When CdLi₂P₂Zn in P-4m2, tetragonal (-2% [100] uniaxial strain) is calculated with CHGNet 0.3.0 (machine-learned potential), the V/N is 17.4 Å^3/atom.

When MgSiO₃ (magnesium metasilicate) in C2/m, monoclinic ((001)-plane biaxial strain: +1%) is calculated with rigid-ion Morse (force field), the E_strain is 1.935 meV per atom and the mean in-plane stress (negative in compression) is 3.137 GPa.

We ran PET-OMAD-S (machine-learned potential) on As₂S₆SnTl₂ in P-3, trigonal and found that its V/N is 24.9 Å^3/atom. In experiments on it, the volume is 25.17 Å³/atom (diffraction).

When Cd₄MgSe₂Te₃ in I-4m2, tetragonal (-0.75% [110] uniaxial strain) is calculated with DFT (LDA), the average electron effective mass is 0.07 m_e.

When InMn3Al2O9 in Cmc21 is calculated with PBE+U, the V/N is 10.8 Å^3/atom.

When AlAs₃BiIn₃ in Amm2, orthorhombic is calculated with DFT-PBEsol, the B_0 is 51 GPa.

When tetragonal hafnium(IV) oxide (8 GPa) is calculated with DFT-PBE, the lattice parameter along the a axis is 3.567 Å, the cell length c is 5.154 Å, the D_calc is 10.66 g cm⁻³, the average nearest-neighbor distance ⟨d_NN⟩ is 2.067 Å and the minimum nearest-neighbour distance for Hf is 2.067 Å. When HfO2 (phase not stated) at ambient pressure is measured, the density is 10.2 g/cm³.

We ran PET-OMat-S (machine-learned potential) on GeN₄Si₂ in P2₁/m, monoclinic ((001)-plane biaxial strain: -2%) and found that its E_strain is 11.69 meV per atom and its mean in-plane stress (negative in compression) is -8.518 GPa.

When PbSe₂O₅ (lead diselenite) in P2₁/c, monoclinic (-0.5% [010] uniaxial strain) is calculated with DFT-r2SCAN, the directional harmonic mean hole mass ⟨1/m_h*⟩⁻¹ is 1.526 m_e, the E_strain is 0.153 meV per atom and the stress along the uniaxial loading direction (positive for tension) is -0.368 GPa.

When WZ aluminium arsenide ((0001)-plane biaxial strain: +1%) is calculated with GFN1-xTB (tight binding) (remark: without LO-TO splitting), the maximum zone-center phonon frequency (no LO-TO splitting) is 339 cm-1. Experiment gives unstrained AlAs (zinc blende, F-43m) a highest zone-centre phonon of 363 cm⁻¹ (Raman).

We ran DFT-PBE on a sheet of MoReS4 (-1.6% biaxial strain in its plane) (remark: without LO-TO splitting) and found that its maximum zone-center phonon frequency (no LO-TO splitting) is 403 cm-1.

We ran DFT-PBE on O₄SiSn in F-43m, cubic and found that its lowest zone-centre optic mode frequency (negative when imaginary) is -125.4 cm-1, its mean high-frequency relative permittivity is 2.247, its isotropically averaged refractive index n(λ → ∞) is 1.499 and its optical anisotropy Δn (n_e − n_o) is 0.000.

When Mo₂S₃Se₅W₂ in P3m1, trigonal is calculated with DFT-HSE06, the calculated E_gap is 1.12 eV.

We ran SCAN on CdCl₆PbRb₂ in P4/mmm, tetragonal (4.5 GPa) and found that its calculated E_gap is 0.99 eV.

When MoN₂Ta in P-6m2, hexagonal (same cell size and shape as TaNbN₂) is calculated with DFT-PBE, the average nearest-neighbor distance ⟨d_NN⟩ is 2.235 Å and the avg. NN distance at the Mo site (6 neighbors) is 2.238 Å.

We ran DFT-PBEsol on PtNi5Si3 in Amm2 (+1.2% biaxial strain in the (001) plane) and found that its V/N is 11.7 Å^3/atom.